compound; space group; system; theory; remark; result; measured
lead iron tantalate; Fm-3m; collinear AFM, moments changing sign from one (111) plane to the next; r2SCAN; -; "density 9.698 g/cm³; mean distance to the nearest neighbour 2.156 Å"; -
Al3V3As8; P-6; -; PBEsol; -; density of states within about 0.4 eV of the Fermi level 0.522 states/eV per atom; -
GeAs2S2Te2; I-4m2; -; r2SCAN; -; density of states within about 0.2 eV of the Fermi level 0.265 states/eV per atom; -
IrCS4; P21/c; -0.75% strain applied along the [100] axis; PET-MAD-S 1.6 (machine-learned potential); -; volume 18.0 Å³ per atom; -
ordered In0.5Al0.5P0.5Sb0.5; P3m1; (11-20) plane strained biaxially by +2.25%; PET-OMAD-S (machine-learned potential); -; "energy relative to the unstrained cell 8.989 meV/atom; mean in-plane stress, positive in tension 2.352 GPa"; -
ordered Cd0.5Hg0.5Se; P4/mmm; P4/mmm starting geometry; SevenNet-l3i5 (machine-learned potential); -; volume 24.2 Å³ per atom; -
La2TiO5; Pnma; (010) plane strained biaxially by -2%; r²SCAN0; -; computed smallest direct gap 6.420 eV; -
ordered Ga0.75Al0.25P0.5As0.5; Pm; (001) plane strained biaxially by +0.8%; PET-OMAD-S+D3(BJ) (machine-learned potential); -; volume 21.0 Å³ per atom; -
Sc2BiAlO6; R3; -; PBE; -; "density 5.911 g/cm³; mean distance to the nearest neighbour 2.027 Å; lattice constant a 5.432 Å; lattice constant c 13.91 Å; mean distance from the Bi site to its 6 nearest neighbours 2.403 Å"; -
Mg3Zn5O8; Imm2; -; LDA; -; hole mass (harmonic mean over directions) 0.943 m_e; -
LaCo5; Cccm; -3.6% strain applied along the [010] axis; LDA; doubtful; net magnetic moment 0.94 μB per atom; unstrained LaCo5 (P6/mmm): saturation moment per atom = 1.21 μB
ordered Zr0.5Ti0.5Si; Pmmm; -; PET-OMat-S (machine-learned potential); without LO-TO splitting; highest zone-center phonon frequency 372 cm⁻¹; -
TaGe; Fm-3m; on the lattice of HfGe; PBEsol; -; "density of states within about 0.2 eV of the Fermi level 0.677 states/eV per atom; shear modulus (Hill average) 51.09 GPa; Young's modulus (Hill average) 131.9 GPa; elastic constant C11 256.4 GPa; elastic constant C12 29.17 GPa; elastic constant C44 27.93 GPa"; -
hafnium silicate; F-43m; (001)-plane biaxial strain: +2%, cell clamped out of plane; SevenNet-l3i5 (machine-learned potential); -; lowest optical phonon at the zone centre (negative if imaginary) 114.8 cm⁻¹; -
InGaSb2; Pmmn; at 8 GPa; PBEsol; -; volume 22.8 Å³ per atom; -
TiRuIrAl; P4mm; -; PBE; without LO-TO splitting; highest zone-center phonon frequency 401 cm⁻¹; -
ThPd2H2; P6/mmm; -; PET-OMat-S (machine-learned potential); -; volume 13.7 Å³ per atom; -
LuLaCrGa6; F-43m; -; PBE; -; "density of states within about 0.2 eV of the Fermi level 0.444 states/eV per atom; spin polarisation near the Fermi level 32.89 %; largest spin moment on one atom 2.141 μB"; -
cesium-I; -; -; r2SCAN; -; volume 123.4 Å³ per atom; volume = 111.66 Å³/atom (78 K, diffraction)
potassium iodide; -; 2D form; LDA; without LO-TO splitting; highest zone-center phonon frequency 130 cm⁻¹; -
Pb2TiSnO6; Pmm2; -; PBE; -; longest distance from Pb to its first shell of neighbours 2.891 Å; -
CuCoNi2; F-43m; -; PBEsol; -; "density of states within about 0.2 eV of the Fermi level 1.076 states/eV per atom; mean Fermi velocity 1.883 10⁵ m/s; spin polarisation near the Fermi level -66.80 %; largest spin moment on one atom 1.666 μB"; -
CoNiAl2; P21; at 6 gigapascals; r2SCAN; -; "longest distance from Al to its first shell of neighbours 2.841 Å; change in volume -3.156 %"; -
monoclinic Cr3Se4; C2/m; -; PBE; -; "shortest distance from Se to its first shell of neighbours 2.505 Å; longest distance from Se to its first shell of neighbours 2.655 Å"; -